First-principles data

GaAlSe3 in Cc
functional: r²SCAN+rVV10
theoretical VBM–CBM gap: 1.94 eV

β-CaB₄O₇
functional: hybrid DFT (HSE06)
theoretical VBM–CBM gap: 8.59 eV

rhombohedral Cs₂MgSe₂O₆ in R-3m
functional: the Bethe-Salpeter equation (on r²SCAN's bands)
total oscillator strength per unit volume of the lowest-energy bright exciton: 1.04 per nm³
singlet–triplet energy gap ΔE_ST: 919.4 meV
polarization-maximized oscillator strength of the lowest bright excitonic transition: 1.6 per nm³
S_1 exciton binding energy (BSE): 1.619 eV
splitting between the lowest singlet and the lowest bright exciton: 4 meV
energy of the first non-dark singlet exciton relative to the lowest singlet: 4 meV

trigonal Ag₂LiCs₃Te₃ in P3m1
functional: r²SCAN+rVV10
formation enthalpy: -0.92 eV atom⁻¹

inverse perovskite PbBa₃O
functional: r²SCAN+rVV10
cell volume per atom: 32.4 Å^3/atom
expt.: volume 32.54 Å³/atom (diffraction)

W2TcAlSi5 in P4/nmm
functional: time-dependent LDA
main peak position of the TDDFT energy-loss function: 21.8 eV

tetragonal InCuSi₂As₄ in I-4
functional: r²SCAN+rVV10
cell volume per atom: 22.0 Å^3/atom

hexagonal Be₃ZnKF₉ in P-6c2
functional: hybrid DFT (HSE06)
theoretical VBM–CBM gap: 8.79 eV

Ba2VN3 in Cmce
functional: r²SCAN+rVV10
remark: without LO-TO splitting
top zone-centre optical mode: 919 cm⁻¹

trigonal W₂ScRbO₈ in P-3m1
functional: hybrid DFT (HSE06)
theoretical VBM–CBM gap: 5.75 eV

tetragonal InO in I4/mmm
functional: hybrid DFT (HSE06)
cell volume per atom: 18.2 Å^3/atom

Si2OCl2 in C2/m
functional: r²SCAN+D4
density: 1.90 g/cm3
E_hull (compound itself excluded from the hull): 188 meV/atom

tetragonal Tl₂SeI₂Br₄ in I4/m
functional: hybrid DFT (HSE06)
theoretical minimum direct band gap: 2.28 eV

orthorhombic SnLaI₅ in Cmcm
functional: r²SCAN+rVV10
splitting between the top two valence bands at the VBM: 0.06 eV
minimum interband spacing to the next-higher band over near-edge electron states: 0.52 eV
smallest energy separation to the next band among states near the valence band maximum: 0.00 eV
energy of the lowest opposite-spin conduction state above the conduction band minimum: 0.00 eV
magnitude of the exchange splitting of the valence band edge: 0.00 eV
electron effective mass averaged in the layer plane: 0.22 m₀

cubic GaMg₃N in Pm-3m
functional: DFT (r2SCAN)
formation enthalpy: -0.45 eV atom⁻¹

SrTiCl6 in P1
functional: r²SCAN+rVV10
cell volume per atom: 26.2 Å^3/atom

rhombohedral ScTlO₂ in R-3m
functional: DFT (r2SCAN)
net magnetization: 0.00 μB/atom

cubic Ti₃Sr₂Ba₂GeO₁₂ in Pn-3m
functional: DFT (r2SCAN)
formation enthalpy: -3.17 eV atom⁻¹

orthorhombic Cd₃Se₂Br₂ in Pmc2₁
functional: r²SCAN+D4
cell volume per atom: 31.2 Å^3/atom

cubic Sr₂Ge in Fm-3m
functional: r²SCAN+rVV10
maximum eigenvalue of the hole effective-mass tensor: 1.52 m₀
splitting between the top two valence bands at the VBM: 0.00 eV
minimum interband spacing to the next-higher band over near-edge electron states: 1.39 eV
smallest energy separation to the next band among states near the valence band maximum: 0.00 eV
maximum electron or hole effective mass over all directions: 1.52 m₀

cubic Zr₃ScN₄ in Pm-3m
functional: PBEsol with the coupling to phonons
linear specific heat coefficient: 8.16 mJ/(mol K²)

orthorhombic NbGaPb₂O₆ in Cmc2₁
functional: DFT (r2SCAN)
electron DOS mass: 4.40 m₀
minimum directional electron effective mass: 0.64 m₀
CB to CB+1 separation ΔE at the CBM k-point: 0.55 eV
DOS effective mass m_d* for holes: 0.76 m₀
smallest principal effective mass of holes: 0.35 m₀
maximum eigenvalue of the hole effective-mass tensor: 1.22 m₀

monoclinic TiCaNa₂S₄ in P2
functional: DFT (r2SCAN)
net magnetization: 0.00 μB/atom

tetragonal YLuO₂Te in P4/nmm, temperature: 300
functional: Boltzmann equation in PET-MAD, on a structure that the potential relaxed and DFT didn't
coherence fraction κ_C/κ_L at room temperature (MLIP, BTE): 2 %
proportion of heat-carrying phonon scattering due to 4-phonon interactions at room temperature (Peierls-Boltzmann equation, machine-learning force field): 8 %
κ-weighted median phonon MFP (MLIP, BTE, 300 K): 15.1 nm